PET-OMAD-S (machine-learned potential) run on BiRuO3 (R3c) finished: average volume per atom = 11.8 Å³ per atom
PBEsol run on BaPb2Sb2 (Cmc21) (remark: doubtful) finished: near-Fermi-level density of states (DOS, window half-width ≈ 0.2 eV) = 0.242 states/eV per atom
PBEsol run on Ge2ZrTiO6 (P4/mmm) (remark: doubtful) finished: direction-averaged hole mass m_h (harmonic mean) = 1.531 m₀
PBEsol run on SbGaAsN (I212121) finished: N(E_F) = 0.173 states/eV per atom
rVV10 run on ScCoBC (P4mm) (remark: doubtful: it includes the strain energy of another functional's geometry) finished: E_f = -0.27 eV atom⁻¹
PBE run on CuWO3 (Pm-3m) finished: minimum optical phonon frequency ω_min at the Γ point (imaginary modes negative) = -59.06 cm⁻¹
optB88-vdW run on NbS2 (P-3m1) finished: average volume per atom = 19.7 Å³ per atom
PET-OMat-S (machine-learned potential) run on Hg6S5Te (P3m1) finished: E_f = -0.11 eV atom⁻¹
PBEsol run on RbCuMgF4 (P4/mmm) (remark: doubtful: the cell is unstable against strain in DFT) finished: c11 = 108.9 GPa, c12 = 59.01 GPa, c13 = 1.65 GPa, c33 = 57.15 GPa, c44 = -19.52 GPa
PET-MAD-S 1.6 (machine-learned potential) run on Au2CuSn3 (C2/m), under biaxial strain of -3.6% in the (100) plane finished: energy relative to the unstrained structure = 22.42 meV per atom, average in-plane stress (tensile positive) = -4.799 GPa
rigid-ion Morse (force field) run on Si2GeO6 (C2), under biaxial strain of -1.6% in the (010) plane (remark: without LO-TO splitting) finished: highest optical phonon frequency at Γ = 1049 cm⁻¹
PBEsol run on PdTe2 (P-3m1), -2% biaxial strain in the (0001) plane finished: minimum optical phonon frequency ω_min at the Γ point (imaginary modes negative) = 85.74 cm⁻¹
GFN1-xTB (tight binding) run on lonsdaleite Ge, shear strain of +1.2% between the [11-20] and [0001] directions finished: energy relative to the unstrained structure = 0.296 meV per atom, tangential stress = 0.321 GPa
PBEsol run on MnCoNi2 (Pmmm) finished: average volume per atom = 10.7 Å³ per atom
PBE run on SrZrO3 (P4mm) finished: calculated band gap = 3.38 eV
MACE-MPA-0 (machine-learned potential) run on Ba2PbHf3O9 (P4/mmm) finished: bulk modulus B_0 = 166 GPa
LDA run on WMoTe4, 2D slab finished: unit-cell edge length a = 3.458 Å, b = 5.990 Å, average nearest-neighbor distance = 2.683 Å, separation of the outermost nuclei along the surface normal = 3.590 Å
PBE run on GdGaO3 (R3c) finished: minimum optical phonon frequency ω_min at the Γ point (imaginary modes negative) = 108.6 cm⁻¹
optB88-vdW run on Zn7S4Se3 (R3m) finished: c13 = 40.91 GPa, c33 = 121.8 GPa, c44 = 25.86 GPa, Poisson's ratio (Hill) = 0.314, isotropic aggregate V_P = 4.806 km s⁻¹, transverse elastic wave velocity in the polycrystal = 2.504 km s⁻¹
HSE06@PBE run on alpha-NaOH (Cmcm), -4.5% [010] uniaxial strain, lateral dimensions fixed finished: calculated minimum vertical band gap = 4.748 eV
SevenNet-l3i5 (machine-learned potential) run on PbHgS2 (R-3m) finished: E_f = -0.25 eV atom⁻¹
MACE-MPA-0 (machine-learned potential) run on SrNbRu2Si2 (P4mm) (remark: without LO-TO splitting) finished: highest optical phonon frequency at Γ = 325 cm⁻¹
GFN1-xTB (tight binding) run on GaAlP2 (Pmc2_1) finished: average volume per atom = 21.9 Å³ per atom
PBEsol run on AlAsO4 (I-4), under biaxial strain of +0.8% in the (001) plane finished: unit-cell edge length a = 5.163 Å, c lattice constant = 7.522 Å, ρ = 2.748 g/cc, average nearest-neighbor distance = 1.706 Å, shortest O nearest-neighbour distance = 1.696 Å, largest O–ligand distance in the first coordination shell = 1.757 Å; vs lab value: unstrained AlAsO4 (alarsite, P3121): density = 3.32 g/cm³
PBEsol run on rock-salt YSe (Fm-3m), under biaxial strain of -2.4% in the (001) plane finished: average volume per atom = 22.1 Å³ per atom; vs lab value: unstrained YSe (Fm-3m): volume = 23.19 Å³/atom (diffraction)
CHGNet 0.3.0 (machine-learned potential) run on ScTiAl2O6 (I-42m), at 5 gigapascals finished: average volume per atom = 9.2 Å³ per atom
HSE06@PBE run on GaAlPSb (Cm) finished: calculated minimum vertical band gap = 1.077 eV
HSEsol run on Na3GaF6 (Fm-3m) finished: calculated band gap = 7.79 eV
MACE-MPA-0 (machine-learned potential) run on δ′-NbN (P6_3/mmc) finished: bulk modulus B_0 = 351 GPa; vs lab value: NbN (hexagonal epsilon-NbN, P63/mmc): bulk modulus = 373.3 GPa (ceramic, 300 K, ultrasonic interferometry)
PBEsol run on Ni (Fm-3m), spins alternating (111) planes (remark: doubtful) finished: near-Fermi-level density of states (DOS, window half-width ≈ 0.4 eV) = 2.078 states/eV per atom
HSE06+D3(BJ)-ATM run on Mg2CdZnO4 (C2/m), -2% biaxial strain in the (100) plane finished: calculated minimum vertical band gap = 3.096 eV
PBEsol run on rhombohedral GeTe, at 3 gigapascals (remark: without LO-TO splitting) finished: highest optical phonon frequency at Γ = 109 cm⁻¹; vs lab value: GeTe (rhombohedral, R3m) at ambient pressure: highest zone-centre phonon = 122 cm⁻¹ (A1 mode, Raman)